Computed values

formula	space group	case	observed	theory	result
PdNiSi2	P4mm	-	-	DFT (PBEsol)	atomic volume 13 Å³ per atom
In2 Pb1 S5	P1, no. 1	at the lattice parameters of In₂SnS₅	-	AM05	CBM effective mass 0.32 m0
Pb1 S1 Sr1 Te1	R3m, no. 160	-	-	DD-r2SCANH+SOC	theoretical band gap 1.9 eV
Cl2 Zr1	Fmm2, no. 42	-	Cl2 Zr1 (R3m): volume 21.33 Å³/atom (diffraction)	optB88-vdW	atomic volume 22 Å³ per atom